First-principles data

Within hybrid DFT (HSE06), monoclinic In3GaAl2Sb6 (Pm, no. 6) is found to have an a-axis length of 7.785 Å, a lattice parameter b of 4.484 Å, a cell length c of 11.00 Å, a crystallographic density D_x of 5.186 g cm⁻³ and an average nearest-neighbor distance ⟨d_NN⟩ of 2.719 Å.
cubic TiMo3 (Fm-3m, no. 225) (+3% (111) biaxial strain) was studied in DFT (r2SCAN), where its a-axis length equals 6.361 Å, its crystallographic density D_x equals 8.685 g cm⁻³, its average nearest-neighbor distance ⟨d_NN⟩ equals 2.643 Å, its d_min(Ti–first shell) equals 2.643 Å, its d_max from Ti to its first coordination shell equals 2.790 Å and its out-of-plane strain normal to (111) equals -3.065 %.
monoclinic Cu2SO3 (P2_1/c, no. 14) was studied in DFT (r2SCAN), where its a-axis length equals 4.244 Å, its lattice parameter b equals 7.283 Å, its cell length c equals 9.475 Å, its crystallographic density D_x equals 5.022 g cm⁻³, its average nearest-neighbor distance ⟨d_NN⟩ equals 1.708 Å and its angle β between the conventional lattice vectors a and c equals 110.7 deg.
Within DFT (r2SCAN), AgHg2AlSe4 (I-42m) is found to have an a-axis length of 6.093 Å, a cell length c of 11.65 Å, a crystallographic density D_x of 6.540 g cm⁻³ and an average nearest-neighbor distance ⟨d_NN⟩ of 2.504 Å.
MgSc2HfN4 (P2/m) was studied in DFT (r2SCAN), where its a-axis length equals 5.463 Å, its lattice parameter b equals 3.181 Å, its cell length c equals 5.479 Å, its crystallographic density D_x equals 6.434 g cm⁻³, its average nearest-neighbor distance ⟨d_NN⟩ equals 2.218 Å and its angle β between the conventional lattice vectors a and c equals 109.1 deg.
stannite-type Cu2HgSnS4 (-3% (001) biaxial strain) was studied in DFT (r2SCAN), where its a-axis length equals 5.421 Å, its cell length c equals 11.37 Å, its crystallographic density D_x equals 5.712 g cm⁻³, its average nearest-neighbor distance ⟨d_NN⟩ equals 2.340 Å, its d_min(Sn–first shell) equals 2.436 Å and its d_max from Sn to its first coordination shell equals 2.436 Å. In experiments on unstrained Cu2HgSnS4 (stannite, I-42m), a = 5.566, c = 10.88 Å (300 K). In experiments on unstrained Cu2HgSnS4 (tetragonal, I-42m), the density is 5.66 g/cm³ (from X-ray cell).
Fe5CoPt6 (Immm) was studied in DFT (r2SCAN), where its a-axis length equals 3.841 Å, its lattice parameter b equals 7.450 Å, its cell length c equals 11.60 Å, its crystallographic density D_x equals 15.10 g cm⁻³ and its average nearest-neighbor distance ⟨d_NN⟩ equals 2.661 Å.
Within DFT (r2SCAN), monoclinic Cr3Ir7 (C2/m, no. 12) is found to have an a-axis length of 13.78 Å, a lattice parameter b of 3.810 Å, a cell length c of 5.371 Å, a crystallographic density D_x of 18.09 g cm⁻³, an average nearest-neighbor distance ⟨d_NN⟩ of 2.647 Å and an angle β between the conventional lattice vectors a and c of 102.1 deg.
Within DFT (PBEsol), rhombohedral Sc2In2BN5 (R3m, no. 160) (at p = 20 GPa) is found to have an a-axis length of 3.048 Å, a cell length c of 36.50 Å, a crystallographic density D_x of 6.790 g cm⁻³, an average nearest-neighbor distance ⟨d_NN⟩ of 2.107 Å and a ⟨d⟩ from the B site to its 6 NNs of 1.971 Å.
Within DFT (r2SCAN), La2Pd4GaAl3 (P-4m2) is found to have an a-axis length of 4.449 Å, a cell length c of 9.946 Å, a crystallographic density D_x of 7.203 g cm⁻³, an average nearest-neighbor distance ⟨d_NN⟩ of 2.682 Å, a d_min(Pd–first shell) of 2.494 Å and a d_max from Pd to its first coordination shell of 2.569 Å.
NbCoNiAl (F-43m) was studied in DFT (PBEsol), where its a-axis length equals 5.902 Å, its crystallographic density D_x equals 7.673 g cm⁻³, its average nearest-neighbor distance ⟨d_NN⟩ equals 2.556 Å, its d_min(Ni–first shell) equals 2.556 Å and its d_max from Ni to its first coordination shell equals 2.556 Å.
Within DFT (r2SCAN), rhombohedral GeSi8C (R3m, no. 160) (uniaxially strained by -1.5% along [11-20]) is found to have an a-axis length of 3.727 Å, a cell length c of 45.93 Å, a crystallographic density D_x of 2.817 g cm⁻³, an average nearest-neighbor distance ⟨d_NN⟩ of 2.210 Å, a d_min(C–first shell) of 1.903 Å and a d_max from C to its first coordination shell of 1.903 Å.
Fe6InGaB (P-6) (spins ferromagnetic) was studied in DFT (r2SCAN), where its a-axis length equals 6.640 Å, its cell length c equals 2.949 Å, its crystallographic density D_x equals 7.823 g cm⁻³ and its average nearest-neighbor distance ⟨d_NN⟩ equals 2.289 Å.
Sn3S4Te2 (P3m1) was studied in r2SCAN+D3(BJ), where its a-axis length equals 3.795 Å, its cell length c equals 18.76 Å, its crystallographic density D_x equals 5.248 g cm⁻³, its average nearest-neighbor distance ⟨d_NN⟩ equals 2.674 Å, its d_min(Te–first shell) equals 2.881 Å and its d_max from Te to its first coordination shell equals 2.888 Å.
triclinic C4H4GaI3N2 (P-1, no. 2) was studied in r2SCAN+D3(BJ), where its a-axis length equals 7.197 Å, its lattice parameter b equals 9.366 Å, its cell length c equals 9.436 Å, its crystallographic density D_x equals 3.229 g cm⁻³, its average nearest-neighbor distance ⟨d_NN⟩ equals 1.495 Å and its d_min(N–first shell) equals 1.331 Å. Experimentally, it has a = 7.149, b = 9.399, c = 9.517 Å (single crystal, 123 K, single-crystal X-ray diffraction, on the paper's own axes).
Within DFT (PBEsol), La3CeCu2O8 (Amm2) (at 2 GPa) is found to have an a-axis length of 5.587 Å, a lattice parameter b of 5.591 Å, a cell length c of 12.04 Å, a crystallographic density D_x of 7.173 g cm⁻³, an average nearest-neighbor distance ⟨d_NN⟩ of 2.161 Å and a d_min(Ce–first shell) of 2.251 Å.
Within hybrid DFT (HSE06), tetragonal BaF2 (P4/nmm, no. 129) is found to have an a-axis length of 4.048 Å, a cell length c of 6.736 Å, a crystallographic density D_x of 5.276 g cm⁻³, an average nearest-neighbor distance ⟨d_NN⟩ of 2.608 Å, a d_min(Ba–first shell) of 2.596 Å and a d_max from Ba to its first coordination shell of 2.987 Å. Experimentally, BaF2 (Fm-3m) has a density of 4.89 g/cm³ (printed as specific gravity).
trigonal RbTlZn2Sb2 (P-3m1, no. 164) was studied in DFT (PBEsol), where its a-axis length equals 4.511 Å, its cell length c equals 10.31 Å, its crystallographic density D_x equals 6.072 g cm⁻³ and its average nearest-neighbor distance ⟨d_NN⟩ equals 2.945 Å.
La4AlGa3O12 (P-1) was studied in hybrid DFT (HSE06), where its a-axis length equals 5.454 Å, its lattice parameter b equals 5.479 Å, its cell length c equals 7.724 Å, its crystallographic density D_x equals 7.078 g cm⁻³ and its average nearest-neighbor distance ⟨d_NN⟩ equals 2.035 Å.
Within DFT (PBEsol), trigonal Zr3NbAl2C2 (P-3m1, no. 164) is found to have an a-axis length of 3.245 Å, a cell length c of 28.62 Å, a crystallographic density D_x of 5.658 g cm⁻³ and an average nearest-neighbor distance ⟨d_NN⟩ of 2.427 Å.
PtSn4 (Ccce) was studied in DFT (r2SCAN) (remark: doubtful: the k-mesh, or the interpolation on it, may be too coarse), where its a-axis length equals 6.460 Å, its lattice parameter b equals 11.46 Å and its cell length c equals 6.459 Å. In experiments on it, a = 6.419 Å (298 K, Bond X-ray diffractometry, on the paper's own axes).
monoclinic Fe3Mn2Pt4Ni3 (P2/m, no. 10) was studied in DFT (PBEsol) (remark: doubtful), where its a-axis length equals 5.202 Å, its lattice parameter b equals 3.725 Å, its cell length c equals 8.246 Å, its crystallographic density D_x equals 13.49 g cm⁻³, its average nearest-neighbor distance ⟨d_NN⟩ equals 2.552 Å and its angle β between the conventional lattice vectors a and c equals 108.1 deg.
orthorhombic PdFe5B2 (Immm, no. 71) (spin-restricted) was studied in DFT (PBEsol), where its a-axis length equals 2.649 Å, its lattice parameter b equals 5.247 Å, its cell length c equals 11.12 Å, its crystallographic density D_x equals 8.749 g cm⁻³ and its average nearest-neighbor distance ⟨d_NN⟩ equals 2.069 Å.
Within DFT (PBEsol), WNi7 (Fm-3m) is found to have an a-axis length of 7.059 Å, a crystallographic density D_x of 11.23 g cm⁻³ and an average nearest-neighbor distance ⟨d_NN⟩ of 2.496 Å.